Calculated properties

1. V4Ni2C (#227): PBE a-axis length 10.91 Å
2. Hf4CoIr3Sb4 (P-43m), -3% uniaxial strain along [111]: r2SCAN a-axis length 6.208 Å, mass density 12.76 g/cm³, mean nearest-neighbor separation 2.628 Å, distance from iridium to the closest atom in its first coordination shell 2.649 Å, d_max from Ir to its first coordination shell 2.726 Å, avg. transverse strain εT 0.898 %
3. GeSi3 (C2/m), at 2 GPa: r2SCAN a-axis length 12.79 Å, cell length b 3.859 Å, lattice parameter c 6.674 Å, mass density 3.213 g/cm³, mean nearest-neighbor separation 2.345 Å, distance from germanium to the closest atom in its first coordination shell 2.370 Å
4. KSbO3 (R-3): r2SCAN a-axis length 5.396 Å, lattice parameter c 18.31 Å, mass density 4.506 g/cm³, mean nearest-neighbor separation 2.118 Å; vs measured: a = 5.361, c = 18.211 Å (diffraction)
5. In4NAs3 (R3m): LDA a-axis length 4.064 Å, lattice parameter c 40.32 Å, mass density 6.030 g/cm³, mean nearest-neighbor separation 2.430 Å, distance from nitrogen to the closest atom in its first coordination shell 2.138 Å, d_max from N to its first coordination shell 2.396 Å
6. NbW3Se8 (#25): rev-vdW-DF2 a-axis length 3.341 Å, cell length b 12.94 Å, lattice parameter c 5.786 Å, mass density 8.469 g/cm³, mean nearest-neighbor separation 2.553 Å
7. InGaAlN3 (#36), under biaxial strain of +1% in the (010) plane: PBEsol a-axis length 3.290 Å, cell length b 16.95 Å, lattice parameter c 5.361 Å, mass density 5.635 g/cm³, mean nearest-neighbor separation 1.943 Å, distance from indium to the closest atom in its first coordination shell 2.119 Å
8. HfZrTiN3 (Imm2), +0.8% biaxial strain in the (001) plane: PBE a-axis length 3.192 Å, cell length b 4.516 Å, lattice parameter c 9.447 Å, mass density 8.771 g/cm³, mean nearest-neighbor separation 2.218 Å, distance from titanium to the closest atom in its first coordination shell 2.208 Å
9. Ru2Ir5Co5 (#156), under biaxial strain of -1.5% in the (0001) plane: PBEsol a-axis length 2.617 Å, lattice parameter c 24.97 Å, mass density 16.34 g/cm³, mean nearest-neighbor separation 2.524 Å, distance from iridium to the closest atom in its first coordination shell 2.554 Å, d_max from Ir to its first coordination shell 2.726 Å
10. CoNi3Ge2Si2 (#25), -2.4% uniaxial deformation along [010]: r2SCAN a-axis length 3.173 Å, cell length b 3.205 Å, lattice parameter c 18.93 Å, mass density 7.529 g/cm³, mean nearest-neighbor separation 2.332 Å, distance from nickel to the closest atom in its first coordination shell 2.259 Å
11. AuAg2In (P3m1): PBE a-axis length 3.065 Å, lattice parameter c 9.528 Å, mass density 11.30 g/cm³, mean nearest-neighbor separation 2.937 Å
12. ZrP2S6 (#43), under biaxial strain of -2.4% in the (100) plane: PBEsol a-axis length 8.113 Å, cell length b 11.25 Å, lattice parameter c 21.32 Å, mass density 2.359 g/cm³, mean nearest-neighbor separation 2.081 Å, distance from zirconium to the closest atom in its first coordination shell 2.537 Å
13. TaNbP2 (Imm2), +0.5% uniaxial strain along [100]: PBE a-axis length 3.349 Å, cell length b 3.340 Å, lattice parameter c 11.42 Å, mass density 8.727 g/cm³, mean nearest-neighbor separation 2.539 Å, distance from niobium to the closest atom in its first coordination shell 2.539 Å
14. WMoO6 (P4/mmm), at 4 GPa: PBEsol a-axis length 3.779 Å, lattice parameter c 7.557 Å, mass density 5.783 g/cm³, mean nearest-neighbor separation 1.887 Å
15. ordered AuCl0.5Br0.5 (#109): PBE a-axis length 7.320 Å, lattice parameter c 9.026 Å, mass density 6.995 g/cm³, mean nearest-neighbor separation 2.356 Å, distance from bromine to the closest atom in its first coordination shell 2.438 Å, d_max from Br to its first coordination shell 2.438 Å
16. rocksalt tin telluride (#225), 2 GPa: r2SCAN a-axis length 6.271 Å, mass density 6.634 g/cm³, mean nearest-neighbor separation 3.135 Å, distance from tin to the closest atom in its first coordination shell 3.135 Å, d_max from Sn to its first coordination shell 3.135 Å, relative volume change -4.035 %; vs measured: SnTe (NaCl type (B1), Fm-3m) at ambient pressure: a = 6.285 Å; SnTe (cubic, Fm-3m) at ambient pressure: density 6.5 g/cm³ (298 K)